First-principles data

With MACE-MPA-0 (machine-learned potential), we obtain for AlZn2NaSe3S (Cm) a bulk elastic modulus of 46 GPa.

Calculations on Ti4AgAl5 (P4/mmm) with r²SCAN+rVV10 yield an average DOS within approximately ±0.2 eV of the Fermi level of 0.648 states/eV per atom.

Calculations on Cu3K2CsAs2 (R-3m) with DSH yield a computed E_g of 2.5 eV.

Calculations on Y2TeSeF2 (C2/m) with PET-MAD-S 1.6 (machine-learned potential) yield a G_Hill of 30.11 GPa, a Young's modulus E in the Hill approximation of 78.51 GPa, a largest normal-mode wavenumber at the simulation cell's Brillouin-zone center of 430.0 cm^-1, an E_mix (ref. YSeF and YTeF, both R-3m) of 3.627 meV atom⁻¹, a ν_VRH of 0.304 and an isotropic aggregate V_P of 4.559 km s⁻¹.

Calculations on Ga3Co2Ni (P4/mmm) with PET-OMat-S (machine-learned potential) yield a wavenumber of the lowest-lying optical phonon at the Brillouin zone centre (negative if imaginary) of 104.2 cm^-1.

Calculations on BeCaSe2 (I-42d) with PBEsol yield an electron effective mass m* of 1.11 mₑ.

Calculations on Fe3N (triiron nitride) (P6_322) with r²SCAN+rVV10 yield an average DOS within approximately ±0.2 eV of the Fermi level of 0.593 states/eV per atom, a DOS spin polarization near E_F of -33.15 % and a largest local magnetic moment (spin contribution) of 2.411 μB. As measured, Fe3N (P6322) has an ordered moment of 2.2 μB (powder, for Fe, 4.2 K, time-of-flight neutron diffraction).

Calculations on Be2LiKP2 (P-3m1) with MN12-SX yield a computed minimum direct band gap of 2.130 eV.